hexagonal MoTe2, nanosheet, 2 layers by rev-vdW-DF2 (remark: doubtful) => direction-averaged hole mass mh (harmonic mean) 2.614 mₑ
MgZn2Te3 in P3m1, neutral O interstitial defect (O_i), 24-atom cell, from the pure elements by PBE+D4 (remark: doubtful: it includes the strain energy of another functional's geometry) => formation energy -1.38 eV
TiTaCo6 in P4/mmm, substitutional Hf impurity at the Ta site (Hf_Ta), 1 in 4 by PET-OMAD-S (machine-learned potential) => substitution energy 0.25 eV
rock-salt AgCl (001), 16.6 Å film by GGA-PBEsol (remark: doubtful: it includes the strain energy of another functional's geometry) => surface energy per unit area 0.23 J m-2
ZrNb3C4 (11-20) in R-3m, 4.8 Å film by GGA-PBE => surface energy per unit area 3.19 J m-2
zinc-blende CuCl (110) in F-43m, 11.2 Å film by GGA-PBEsol => ionization energy 5.40 eV
PtNiSi2 in Pmc21 by GGA-PBE (remark: doubtful: it includes the strain energy of another functional's geometry) => formation energy per atom -0.56 eV atom⁻¹
ZrTi2N3 (010) in Immm, 8.8 Å film by r²SCAN (remark: doubtful: it includes the strain energy of another functional's geometry) => surface energy per unit area 1.51 J m-2
ZrTiSe4 in P2/m, neutral Zr interstitial, under +2.4% of biaxial strain in the (100) plane, 24-atom cell, from the pure elements by r²SCAN (remark: doubtful: it includes the strain energy of another functional's geometry) => formation energy -1.69 eV
AlSb in I-4m2, neutral Sb-on-Al antisite (Sb_Al), under +1.6% of biaxial strain in the (001) plane, 54-atom cell, Al-rich by PET-OMat-S (machine-learned potential) => formation energy 1.72 eV
MgCd2O3 (10-10) in P-3m1, 8.4 Å film by GGA-PBE => theoretical band gap Eg 0.00 eV
Hf4ZrN5 in R-3m, neutral N-site vacancy (V_N) (site 1 of 3), 30-atom cell, from the pure elements by AM05 (remark: doubtful: it includes the strain energy of another functional's geometry) => formation energy 3.65 eV
CaAl2Si2 in P-3m1, substitutional Fe impurity at the Al site (Fe_Al), 1 in 12 by GGA-PBE => substitution energy 0.79 eV
HfZrS4 in C2/m, sheet, 1 layer by optB88-vdW => theoretical band gap Eg 1.16 eV
WSeTe in P-6m2, substitutional I impurity at the Se site (I_Se), 1 in 8 by PET-OMAD-S+D3(BJ) (machine-learned potential) => substitution energy 1.17 eV
Sc2CN in P4/mmm, (110) surface, 11.5 Å film by GGA-PBE => density of states within about 0.2 eV of the Fermi energy 0.518 states/eV per atom
HfVSe4 in P21/c, (001) surface, 8.9 Å film by GGA-PBEsol => average nearest-neighbor distance 2.423 Å, film thickness measured between the outermost atomic centers 7.440 Å, smallest interatomic separation 2.315 Å
LiAuTe in Fddd by r²SCAN => cell length a 10.16 Å, cell parameter along the b axis 10.68 Å
NaBiO2 (001) in C2/c, 4.8 Å film by HSE06 => theoretical band gap Eg 3.48 eV
MoSeS in P-3m1, substitutional Bi impurity at the Mo site (Bi_Mo) (next to 6 S), 8.33% Bi by LDA (remark: doubtful) => total magnetization of the cell 0.492 μB, highest spin moment of any atom 0.149 μB
InGaAl2O6 in Cm by MACE-MPA-0 (machine-learned potential) (remark: doubtful: it relaxed to a cell whose proportions differ from the given one's by over 8%) => cell volume per atom 11.0 A^3/atom
Ni3Sn2Sb2 in C2/m, (001) surface, 10.2 Å film by LDA => surface energy per unit area 0.94 J m-2
o-HfO2 (100) in Pca2_1, 5.3 Å film by HSE06@PBE => theoretical minimum vertical band gap 5.891 eV; vs lab value: bulk HfO2 (monoclinic, P21/c): smallest direct gap = 5.61 eV (powder, 300 K, diffuse reflectance)
CoPt3Al6 in P3m1, neutral Co-on-Al antisite (site 4 of 6), 30-atom cell by GGA-PBEsol => average outward movement of the atoms coordinating the defect site -0.028 Å, maximum change in position of a host atom 0.074 Å
Bi2O2Se in Fmmm by MACE-MPA-0 (machine-learned potential) => cell volume per atom 19.1 A^3/atom; vs lab value: Bi2O2Se (I4/mmm): volume = 18.49 Å³/atom (diffraction)
In in Fm-3m, substitutional Ga impurity (Ga_In), 1 in 27 by LDA => substitution energy 0.18 eV
hexagonal close-packed Zn by r²SCAN => average distance between Zn and its 12 nearest neighbours 2.735 Å
SnSiO4 (100) in Pmn2_1, 7.5 Å film by RPBE => ionization energy 6.16 eV
Sb2Se2Te in R-3m, nanosheet, 2 layers by PBEsol+D3 => ionization energy 5.08 eV
CdSn3O4 in Amm2, sheet, 2 layers by PBE+D3(BJ) => energy of cleavage 0.66 J m-2
In2SeS in P6_3mc, nanosheet, 3 layers by PBE+D3(BJ) (remark: doubtful) => ionization energy 5.50 eV
MgAl5, film, in (010) orientation,, about 7 Å thick ({110} on the underlying cubic axes) by r2SCAN+SOC => density of states within about 0.2 eV of the Fermi energy 0.439 states/eV per atom